Simulation summary

ordered In0.5Ga0.5S0.375Se0.625 (P3m1); PBE+D3(BJ); lattice parameter along the a axis 3.830 Å; cell parameter along the c axis 32.40 Å; mass density 4.960 g/cm3; nearest-neighbor distance averaged over all atoms 2.522 Å; min. Se–1NN distance 2.491 Å; maximum first-shell bond length around selenium 2.618 Å
InGa2BAs4 (Pm); r²SCAN; lattice parameter along the a axis 6.521 Å; b-axis lattice constant 3.900 Å; cell parameter along the c axis 6.814 Å; mass density 5.412 g/cm3; nearest-neighbor distance averaged over all atoms 2.300 Å; conventional-cell β 90.17 degrees
SrO2 (I4/mmm); PBEsol; lattice parameter along the a axis 3.523 Å; cell parameter along the c axis 6.633 Å; mass density 4.825 g/cm3; nearest-neighbor distance averaged over all atoms 1.850 Å; closest interatomic contact involving strontium 2.573 Å; vs lab value: a = 3.56, c = 6.56 Å (C11 type), density 4.78 g/cm³
ZnMg2O3 (P-3m1), -1% biaxial strain parallel to (0001); PBEsol; lattice parameter along the a axis 3.442 Å; cell parameter along the c axis 12.88 Å; mass density 4.070 g/cm3; nearest-neighbor distance averaged over all atoms 1.988 Å; min. O–1NN distance 1.987 Å; maximum first-shell bond length around oxygen 2.212 Å
silver tetrafluoroaurate (I4/mcm), -1% biaxial strain parallel to (001); r²SCAN; lattice parameter along the a axis 5.647 Å; cell parameter along the c axis 10.90 Å; mass density 7.281 g/cm3; nearest-neighbor distance averaged over all atoms 2.048 Å; min. Ag–1NN distance 2.478 Å; maximum first-shell bond length around silver 2.478 Å; vs lab value: unstrained AgAuF4 (I4/mcm): a = 5.791, c = 10.817 Å (synchrotron powder XRD)
AlCl3 (C2/m), -2% biaxial strain in the (001) plane; PBE+D3(BJ); lattice parameter along the a axis 5.813 Å; b-axis lattice constant 10.06 Å; cell parameter along the c axis 6.178 Å; mass density 2.576 g/cm3; nearest-neighbor distance averaged over all atoms 2.315 Å; min. Cl–1NN distance 2.314 Å; vs lab value: AlCl3 (C2/m): a = 5.914, b = 10.234, c = 6.148 Å (diffraction structure refinement, on the paper's own axes); unstrained AlCl3 (C2/m): density 2.44 g/cm³ (288 to 298 K)
tantalum pentoxide (Pmmn), -1.5% biaxial strain parallel to (100); PBE; lattice parameter along the a axis 3.913 Å; b-axis lattice constant 12.93 Å; cell parameter along the c axis 3.847 Å; mass density 7.541 g/cm3; nearest-neighbor distance averaged over all atoms 1.940 Å; min. Ta–1NN distance 1.903 Å; vs lab value: unstrained Ta2O5 (phase not stated): density 8.2 g/cm³ (printed as specific gravity)
CrW2CN2 (Amm2), +0.5% uniaxial strain along [100]; PBEsol; lattice parameter along the a axis 2.776 Å; b-axis lattice constant 2.826 Å; cell parameter along the c axis 14.55 Å; mass density 13.37 g/cm3; nearest-neighbor distance averaged over all atoms 2.127 Å; min. C–1NN distance 2.161 Å
hcp silver; PBE; lattice parameter along the a axis 2.939 Å; cell parameter along the c axis 4.780 Å; mass density 10.02 g/cm3; nearest-neighbor distance averaged over all atoms 2.931 Å; vs lab value: a = 2.93, c = 4.79 Å (diffraction); Ag (Fm-3m): density 10.5 g/cm³ (bulk)
palladium diarsenide (I4/mmm), -1.2% biaxial strain parallel to (001); PBE+D3(BJ); lattice parameter along the a axis 2.953 Å; cell parameter along the c axis 11.58 Å; mass density 8.426 g/cm3; nearest-neighbor distance averaged over all atoms 2.704 Å; min. Pd–1NN distance 2.704 Å; maximum first-shell bond length around palladium 2.953 Å; vs lab value: unstrained PdAs2 (pyrite, Pa-3): density 7.93 g/cm³ (single crystal, calculated from the measured unit cell)
CdLi3 (Fm-3m), +0.75% [111] uniaxial strain; PBEsol; lattice parameter along the a axis 6.574 Å; mass density 3.115 g/cm3; nearest-neighbor distance averaged over all atoms 2.841 Å; min. Li–1NN distance 2.840 Å; maximum first-shell bond length around lithium 2.866 Å; mean transverse normal strain -0.174 %
Ni4HfSrSi4 (C2/m), -1.5% biaxial strain parallel to (010); PBEsol; lattice parameter along the a axis 10.10 Å; b-axis lattice constant 3.940 Å; cell parameter along the c axis 7.702 Å; mass density 7.171 g/cm3; nearest-neighbor distance averaged over all atoms 2.371 Å; min. Hf–1NN distance 2.920 Å